DFT results

Calculations on the (310) surface of Nb5Se4 (I4/m) with DFT-r2SCAN yield an E$_{vac}$ − E$_{F}$ of 3.9 eV.
Calculations on the Mn-Ni-Al compound MnNiAl$_{2}$ (P4/mmm) with DFT-r2SCAN yield a largest site-resolved magnetic moment of 3.14 μ_B, a magnetization of 0.00 T, an abs((N_↑ − N_↓)/(N_↑ + N_↓)) at E$_{F}$ of 0.00 % and an energetic preference for ferromagnetism over the lowest-lying alternative ordering of -28 meV per magnetic atom. Experimentally, Ni0.5Mn0.5Al (alloy, Pm-3m) has a saturation moment per atom of 0.385 μB (4 K, vibrating sample magnetometry).
With r2SCAN+rVV10, we obtain for the Pt-Bi compound PtBi$_{3}$ (Im-3) a net magnetization of 0.0 Bohr magnetons per atom.
With DFT-r2SCAN, we obtain for spinel tricobalt tetrasulfide a formation energy of -0.5 eV/atom. Experiment gives it a formation enthalpy of -358.99 kJ/mol (298 K).
With r2SCAN+U+rVV10, we obtain for CuBF$_{5}$ (C2/c) a volume per atom of 12 Å^3/atom.
With HSE06+D3, we obtain for Bi6O6TeBr4 (I4/mmm) (remark: relaxed again to a c axis 11% shorter than its try's, with a line 92% as strong at 131 cm⁻¹) an ω of the strongest Raman line (ω > 50 cm⁻¹, HSE06) of 69 cm^-1.
Calculations on the rubidium holmium oxide Rb$_{5}$HoO$_{4}$ (Pmmn) with DFT-HSE06 (remark: 4f levels left out) yield a calculated minimum vertical gap between the valence and conduction bands of 3.13 eV.
Calculations on the Sc-Zr-Pd compound ScZrPd$_{6}$ (Fm-3m) with DFT-PBEsol yield a resistivity of a square wire of width 8 nm at 300 K, including spin-orbit coupling of 16.0 μΩ cm.
Calculations on the palladium gold germanide Pd$_{8}$AuGe$_{2}$ (C2/m) with linear response in r2SCAN yield an electron-phonon coupling constant λ of 0.21.
Calculations on Ag$_{2}$BeSiTe$_{4}$ (I$\bar{4}$, no. 82) with r2SCAN+rVV10 yield a modulus of elasticity in shear of 20 GPa and an E of 52 GPa.
Calculations on HgAs$_{2}$O$_{6}$ (P-31m) (temperature: 300, grain: 50) with Boltzmann equation in PET-MAD, on a structure that the potential relaxed and DFT didn't yield an off-diagonal share of the lattice thermal conductivity at 300 K in an MLIP-based BTE calculation of 4.34 %, a four-phonon scattering fraction for heat-carrying phonons at 300 K (BTE, MLIP) of 4.6 %, a Λ$_{50}$ at 300 K (phonon BTE, MLIP) of 11.2 nm, a κ$_{lat}$ (a axis, 300 K, MLIP-BTE) of 10.55 W m-1 K-1, a b-axis lattice thermal conductivity at 300 K (machine-learned interatomic potential, phonon BTE) of 10.55 W m-1 K-1 and a lattice thermal conductivity along the c axis at 300 K (BTE, MLIP) of 3.50 W m-1 K-1.
With strained cells' levels (r2SCAN, without spin-orbit coupling), we obtain for the cesium lead arsenide CsPbAs (P6$_{3}$mc) a hole deformation potential of 0.3 eV.
With r2SCAN+rVV10, we obtain for Ba2Nd7P6 (C2/m) (remark: 4f moments left out) a net magnetization of 0.0 Bohr magnetons per atom.
Calculations on SrClF$_{5}$ (P-1) with PBE0 yield an optical dielectric constant of 2.09, a lowest zone-centre optical mode frequency of 42 cm^-1 and a maximum phonon frequency ω$_{max}$ at Γ (with NAC) of 768 cm^-1.
Calculations on Cs2HgZn2SiTe6 (C2/c) with DFT-HSE06 yield a calculated bandgap energy of 1.6 eV.
Calculations on Al$_{2}$Si$_{2}$O$_{7}$ (C2/c) with DFT-HSE06 yield a calculated minimum vertical gap between the valence and conduction bands of 7.17 eV, a mass density of 3.18 g/cm³ and an energy above the convex hull of competing phases of 19 meV atom⁻¹. When Al2Si2O7 (metakaolinite) is measured, the density is 2.6 g/cm³ (298 K).
Calculations on the Ti-Ta-W compound TiTaW$_{2}$ (Fm-3m) with DFT-r2SCAN yield a modulus of elasticity in shear of 67 GPa and an E of 184 GPa.
With DFT-r2SCAN, we obtain for Th$_{2}$NaSi$_{6}$N$_{11}$ (P4bm) a mass density of 5.52 g/cm³, an energy above the convex hull of competing phases of 10 meV atom⁻¹ and a cohesive energy per atom of 6.07 eV/atom.
With Boltzmann equation in PET-MAD, on a structure that the potential relaxed and DFT didn't, we obtain for HfSiO4 (I41/amd) (temperature: 300, grain: 20) a mean phonon thermal conductivity κ$_{ph}$ at 300 K and 20 nm grain size from the Boltzmann transport equation with a machine-learned interatomic potential of 6.12 W m-1 K-1.
With DFT-r2SCAN, we obtain for the magnesium aluminum iridium sulfide MgAlIrS$_{4}$ (Imma) a mass density of 4.73 g/cm³, an energy above the convex hull of competing phases of 7 meV atom⁻¹ and a cohesive energy per atom of 4.58 eV/atom.
Calculations on the magnesium zinc vanadium oxide Mg$_{2}$ZnV$_{2}$O$_{8}$ (I-4) with DFT-HSE06 yield a volume per atom of 11 Å^3/atom.
With r2SCAN+rVV10, we obtain for sodium zirconium phosphate (NaZr$_{2}$(PO$_{4}$)$_{3}$) (R-3c) a formation energy of -3.0 eV/atom.
Calculations on a (110) slab of W-Ru-Os compound WRuOs (Cmcm) with DFT-r2SCAN yield an E$_{vac}$ − E$_{F}$ of 4.8 eV.
With DFT-r2SCAN, we obtain for ScVB$_{2}$O$_{6}$ (R-3) a modulus of elasticity in shear of 89 GPa and an E of 232 GPa.
Calculations on YSi$_{3}$O (P-3m1) with r2SCAN+rVV10 yield a bulk elastic modulus of 107 GPa.
Calculations on the Li-Ta-Ir-Ga compound LiTaIrGa (F-43m) (carriers: electrons) with PBEsol, with the gap widened to HSE06's yield an ion-clamped dielectric constant (E$_{g}$ increased to the HSE06 value) of 16.7 and a static dielectric constant with the band gap corrected to the HSE06 value of 28.3.
Calculations on dioxygen difluoride (O$_{2}$F$_{2}$) (C2) with PBE0 yield a calculated minimum vertical gap between the valence and conduction bands of 7.34 eV, a mass density of 1.44 g/cm³ and an energy above the convex hull of competing phases of 81 meV atom⁻¹. As measured, O2F2 (solid) has a density of 1.912 g/cm³ (108 K, solid).
With DFT-r2SCAN, we obtain for Li2HgSiSe4 (I-42m) (carriers: holes, per-atom: 0.05) an Allen–Dynes log-average phonon frequency (0.05 holes/atom, r2SCAN) of 9.4 meV.
Calculations on Nb$_{2}$Bi$_{3}$YSrO$_{11}$Te (P2$_{1}$) with r2SCANh yield a calculated minimum vertical gap between the valence and conduction bands of 2.23 eV, a mass density of 7.29 g/cm³ and an energy above the convex hull of competing phases of 38 meV atom⁻¹.
Calculations on HgAg$_{2}$SiTe$_{4}$ (Pmn2$_{1}$) with DFT-r2SCAN yield a lattice thermal conductivity κ$_{a}$ at 300 K from r2SCAN BTE calculations of 0.55 W m-1 K-1, a b-axis lattice thermal conductivity at 300 K from the Boltzmann transport equation with r2SCAN of 0.42 W m-1 K-1, a lattice thermal conductivity κ$_{L}$ in the c direction at 300 K from the phonon BTE with the r2SCAN functional of 0.54 W m-1 K-1, a r2SCAN BTE mean free path Λ$_{50}$ at 50% thermal conductivity accumulation at 300 K of 52.4 nm, a r2SCAN-BTE orientationally averaged lattice thermal conductivity at 300 K in the isotopically pure limit of 0.51 W m-1 K-1 and a four-phonon contribution to the total scattering rate of heat-carrying phonons at 300 K (BTE, r2SCAN) of 30.7 %.
With DFT-r2SCAN, we obtain for SrScO(BO3) (Pnma) a bulk elastic modulus of 121 GPa.
With Meep, on r2SCAN with the gap of HSE06, we obtain for the magnesium tantalum nitride Mg$_{2}$TaN$_{3}$ (C2/m) a polarization extinction ratio (PER) of the wire grid at 193 nm of 26.7 dB and a 193 nm transmittance as a wire-grid polarizer of 31 %.